First-principles data

Calculations on Pu5Ru2Pt in I4/mcm with DFT (r2SCAN) yield an average volume per atom of 22.8 A^3/atom.

With r2SCAN+rVV10, we obtain for beta-gallium telluride (without spin polarization) an average volume per atom of 30.6 A^3/atom. As measured, GaTe (C2/m) has a volume of 29.94 Å³/atom (diffraction).

With DFT (r2SCAN), we obtain for Sc6Ga2O in P21/c an average volume per atom of 19.1 A^3/atom.

With r2SCAN+rVV10, we obtain for LaAuSb2 in P4/nmm an average volume per atom of 26.1 A^3/atom. When it is measured, the volume is 25.66 Å³/atom (diffraction).

Calculations on TiP in Fm-3m (no spin) with DFT (r2SCAN) yield an average volume per atom of 15.5 A^3/atom.

Calculations on Ruddlesden–Popper Sr3Ti2O7 in I4/mmm with r2SCAN+rVV10 yield an average volume per atom of 12.8 A^3/atom. As measured, it has a volume of 12.92 Å³/atom (diffraction).

Calculations on Hf3As4 in I-43d with r2SCAN+rVV10 yield an average volume per atom of 18.9 A^3/atom.

With DFT (r2SCAN), we obtain for Rh2NbGa in I4/mmm an average volume per atom of 14.7 A^3/atom.

Calculations on Sc4Sb3Se in R-3m with r2SCAN+rVV10 yield an average volume per atom of 23.9 A^3/atom.

With r2SCAN+rVV10, we obtain for InBF4 in Pnma an average volume per atom of 14.8 A^3/atom. Experimentally, it has a volume of 16.09 Å³/atom (diffraction).

With r2SCAN+rVV10, we obtain for Ba3PtO4 in I4/mmm an average volume per atom of 17.9 A^3/atom.

Calculations on Dy3Cu7Si4 in C2/m with DFT (r2SCAN) yield an average volume per atom of 15.5 A^3/atom.

Calculations on Hf3Zr2Ga3 in P63/mcm with DFT (r2SCAN) yield an average volume per atom of 19.9 A^3/atom.

With r2SCAN+rVV10, we obtain for Hf3AlN in Cmcm an average volume per atom of 16.5 A^3/atom.

With r2SCAN+rVV10, we obtain for BeCdSn2As4 in I-4 an average volume per atom of 24.8 A^3/atom.

With DFT (r2SCAN), we obtain for YHTe in P-6m2 an average volume per atom of 19.6 A^3/atom.

With DFT (r2SCAN), we obtain for Pr2WN4 in Fddd an average volume per atom of 16.7 A^3/atom.

With DFT (r2SCAN), we obtain for Y3U2Ru4 in C2/m an average volume per atom of 19.7 A^3/atom.

With DFT (r2SCAN), we obtain for NaAg3HfS4 in P-43m an average volume per atom of 25.3 A^3/atom.

With DFT (r2SCAN), we obtain for YNiIn in P-62m an average volume per atom of 20.0 A^3/atom.

Calculations on RaLaAlO4 in P212121 with DFT (r2SCAN) yield an average volume per atom of 15.4 A^3/atom.

Calculations on Cd4ZnS5 in R3m with hybrid DFT (HSE06) yield an average volume per atom of 24.4 A^3/atom.

Calculations on Ba2CdTe3 in Pnma with r2SCANh yield an average volume per atom of 38.2 A^3/atom. As measured, it has a volume of 37.20 Å³/atom (293 K, diffraction).

With DFT (r2SCAN), we obtain for Ru15PtB24 in P3m1 an average volume per atom of 9.4 A^3/atom.

Calculations on monoclinic Sr2ScSbO6 with DFT (r2SCAN) yield an average volume per atom of 13.0 A^3/atom.

With r2SCAN+rVV10, we obtain for BaPt in P63/mmc an average volume per atom of 29.9 A^3/atom. Experimentally, it has a volume of 30.01 Å³/atom (293 K, diffraction).

Calculations on Ca3MoO6 in R3 with r2SCAN+rVV10 yield an average volume per atom of 13.1 A^3/atom.

With hybrid DFT (HSE06), we obtain for Ti2VO5 in Cmcm an average volume per atom of 11.6 A^3/atom.

Calculations on YTi2Pd9 in P4/mmm with DFT (r2SCAN) yield an average volume per atom of 15.5 A^3/atom.

With DFT (r2SCAN), we obtain for ScZrP in Pnma an average volume per atom of 18.3 A^3/atom.

Calculations on LaNbN2 in P63/mmc with DFT (r2SCAN) yield an average volume per atom of 13.5 A^3/atom.

With r2SCANh, we obtain for Mg16Sn15GeP32 in I-4 an average volume per atom of 24.7 A^3/atom.